Calculated properties

Compound; Symmetry; Case; experimental value; Theory; Remark; Result
Hf3S5Se; Cm; -; -; PET-MAD-S 1.6+D3(BJ) (machine-learned potential); -; volume 23 Å³ per atom
ZrV4Mo; F-43m; -; -; PET-MAD-S 1.6 (machine-learned potential); -; formation energy 0.0 eV per atom
β-SbO2; -; -; "a = 12.061, b = 4.836, c = 5.383 Å (single crystal, single-crystal X-ray diffraction, on the paper's own axes); SbO2 (cervantite, Pna21): density 6.5 g/cm³"; r2SCAN; -; "density 6.609 g/cm³; mean distance to the nearest neighbour 1.996 Å; lattice constant a 12.13 Å; lattice constant b 4.864 Å; lattice constant c 5.405 Å; β of the conventional cell 104.2 °"
YAgSe2; P2/m; -; -; rev-vdW-DF2; doubtful: it includes the strain energy of another functional's geometry; formation energy -1.2 eV per atom
InGa3AsSb3; Cm; -; -; r2SCAN; -; density of states within about 0.2 eV of the Fermi level 0.378 states/eV per atom
Ru3RhSn8; P422; (100) plane strained biaxially by +2%; -; HSE06; -; lowest optical phonon at the zone centre (negative if imaginary) 25.74 cm⁻¹
RbZnAlBr6; P312; -; -; PBEsol; -; "lowest optical phonon at the zone centre (negative if imaginary) 47.05 cm⁻¹; mean electronic relative permittivity 3.280; long-wavelength refractive index (mean over directions) 1.811; birefringence (extraordinary less ordinary index) -0.191"
2H-YCuO2; -; -; -; HSE06; -; calculated smallest direct gap 4.100 eV
SrAg2Se2; P-3m1; -; -; LDA; doubtful: the gap is so narrow that the bands may be inverted; mean electron effective mass 0.05 electron masses
NaCu3SSe; P3m1; -; -; HSE03; -; volume 23 Å³ per atom
LaLu3N2Se2F2; Cm; -; -; HSE06; -; calculated smallest direct gap 2.757 eV
Pd2In3; P-3m1; -2% uniaxial strain along [11-20]; -; revTPSS; -; density of states within about 0.2 eV of the Fermi level 0.294 states/eV per atom
Cs2PdClBr3; Amm2; -; -; PBEsol; -; bulk modulus 10 GPa
Mg4AgAl; I422; -; -; BEEF-vdW; -; density of states within about 0.2 eV of the Fermi level 0.443 states/eV per atom
Ag2Se; Cmcm; on the lattice of Ag2S; unstrained Ag2Se (P212121): band gap 0.15 eV; LDA; -; calculated band gap 0.6 eV
In2S2Se; I41md; -; -; PET-MAD-S 1.6 (machine-learned potential); -; "lowest optical phonon at the zone centre (negative if imaginary) 35.99 cm⁻¹; mean lattice thermal conductivity at 300 K 1.236 W/(m K); lattice thermal conductivity across the c axis at 300 K 1.260 W/(m K); lattice thermal conductivity along the c axis at 300 K 1.188 W/(m K); mean lattice thermal conductivity at 300 K with a single isotope of each element 1.241 W/(m K)"